At the r2SCAN meta-GGA level, ZrPS (P4/nmm) shows a volume of 17.0 Å³/atom. According to WC, Pb2Si (Fm-3m) has a volume of 28.5 Å³/atom. According to optPBE-vdW, Sn2GeTe4 (C2/m) has a volume of 32.7 Å³/atom. At the rVV10 level, SnCdBr2I2 (C2/m) (remark: doubtful: it relaxed to a cell whose proportions differ from the given one's by over 8%) shows a volume of 35.6 Å³/atom. At the r2SCAN meta-GGA level, BaCu4P2 (P2/m) shows a volume of 17.3 Å³/atom. At the r2SCAN meta-GGA level, Ni4Bi2Sb2As3P (P1) shows a volume of 18.4 Å³/atom. Experiment gives ScNi5 (P6/mmm) a volume of 12.34 Å³/atom (diffraction). According to MACE-MPA-0 (machine-learned potential), ScNi5 (Cmmm) has a volume of 12.9 Å³/atom. According to GGA-PBEsol, Ba3PbMg2F12 (Amm2) has a volume of 14.5 Å³/atom. At the GGA-PBEsol level, Rb2InBr5 (P4/mmm) shows a volume of 38.0 Å³/atom. According to GGA-PBEsol, NbCu2 (P6/mmm) has a volume of 13.3 Å³/atom. At the r2SCAN meta-GGA level, VIr2Al8 (Immm) shows a volume of 14.9 Å³/atom. According to r2SCAN meta-GGA, Mo7WCr (Fmm2) has a volume of 15.2 Å³/atom. At the GGA-PBEsol level, In5NAs3Sb (Cm) shows a volume of 26.7 Å³/atom. According to GGA-PBEsol, Ba3SrCa2Tc2O12 (P-4) has a volume of 14.0 Å³/atom. At the rev-vdW-DF2 level, ZrSnS2Te2 (C2/m) shows a volume of 26.0 Å³/atom. At the PET-OMat-S (machine-learned potential) level, Sc3Te2S2 (C2/m) shows a volume of 23.8 Å³/atom. According to r2SCAN meta-GGA, Zr3Mn2Au (P4/mmm) has a volume of 17.4 Å³/atom. According to r2SCAN meta-GGA, BeZnTe2 (Pmn21) has a volume of 25.3 Å³/atom. When MgS (Fm-3m) is measured, the volume is 17.61 Å³/atom (diffraction). At the HSE06 hybrid DFT level, magnesium sulfide (I-43m) shows a volume of 28.5 Å³/atom. At the GGA-PBEsol level, TaOs (C2/c) shows a volume of 15.8 Å³/atom. At the r2SCAN meta-GGA level, Mg2Cd8S6TeSe3 (Pm) shows a volume of 26.9 Å³/atom. At the r2SCAN meta-GGA level, Cs2NaLiTe2 (P-4m2) shows a volume of 38.4 Å³/atom. According to SOGGA, YTiIr2Al (I-4m2) has a volume of 17.9 Å³/atom. According to Stillinger-Weber (force field), Zn3Cd3S2SeTe3 (Cm) has a volume of 27.0 Å³/atom.